Calculated properties

r2SCAN+rVV10 run on BeF2 in Fd-3m finished: V/N = 15.0 Å3/atom [lab value: BeF2 (P6222): volume = 12.43 Å³/atom (diffraction)]
r2SCAN+U run on LiMo2F7 in C2/m finished: V/N = 13.3 Å3/atom
hybrid DFT (HSE06) run on rhombohedral BaZr(BO₃)₂ in R3̄c, rhombohedral finished: theoretical minimum vertical gap between the valence and conduction bands = 6.04 eV
the learned potential PET-MAD (on structures that it relaxed and DFT didn't) run on LiLaTiO4 in P4/nmm, ion: Li, by: vacancy finished: vacancy-mediated Li migration barrier (MLIP) = 0.43 eV